DFT results

InGaN2 [C2/m] | HSE06@PBE | calculated bandgap 1.28 eV [observed: In0.5Ga0.5N (alloy, wurtzite, P63mc): band gap 1.75 eV (film, 295 K, optical absorption)]
monoclinic Ga2Al2AsP3 [No. 6] | PBEsol+D3 | calculated bandgap 1.23 eV
monoclinic ReCoSi2 [No. 4], (0 0 1) face, thickness t = 14.0 Å | PBE | calculated bandgap 0.00 eV
rhombohedral MgScGaO4 [No. 160], (11-20) face, thickness t = 6.6 Å | HSE06 | calculated bandgap 4.74 eV
delta1-MoN, (11-20) face, thickness t = 8.5 Å | rev-vdW-DF2 | calculated bandgap 0.00 eV [observed: bulk MoN (phase not stated): band gap 0 eV (a metal, no gap)]
ilmenite-type LiNbO3 [No. 148] | HSE03 | calculated bandgap 5.17 eV [observed: LiNbO3 (trigonal, R3c): band gap 4.2 eV (single crystal)]
Ge2RhVTe6 [R3], sheet, 1 layer | LDA | calculated bandgap 0.00 eV
CoAg [P-6m2], (11-20) surface, 8.0 Å film | PBEsol | calculated bandgap 0.00 eV
rhombohedral GaS [No. 160], atomically thin sheet, 2L | r2SCAN+D3(BJ) | calculated bandgap 2.39 eV [observed: GaS (3-layer polytype, R3m): band gap 2.53 eV (nanostructure, optical)]
triclinic ZrTiSi2O8 [No. 1] | HSE06 | calculated bandgap 5.97 eV
monoclinic GaAlNP [No. 8], (0 1 0) face, thickness t = 8.7 Å | HSE06@PBE | calculated bandgap 1.66 eV
orthorhombic PtGa4 [No. 68], (1 1 0) face, thickness t = 5.0 Å | PBEsol | calculated bandgap 0.00 eV
InP, (1 1 0) face, thickness t = 8.3 Å | HSE06@PBE | calculated bandgap 1.97 eV [observed: bulk InP (cubic (-43m), F-43m): band gap 1.35 eV]
rosiaite-type PbSb2O6, (11-20) face, thickness t = 8.1 Å | HSE06@PBE | calculated bandgap 3.50 eV [observed: PbSb2O6 (P-31m): optical gap 3.54 eV (taking the edge as indirect, at an unstated temperature, by diffuse reflectance, on a powder)]
tetragonal Fe3Ni2 [No. 139], (1 1 0) face, thickness t = 3.5 Å | PBEsol | calculated bandgap 0.00 eV
wurtzite-stannite CdCu2SiSe4 | HSE06 | calculated bandgap 1.62 eV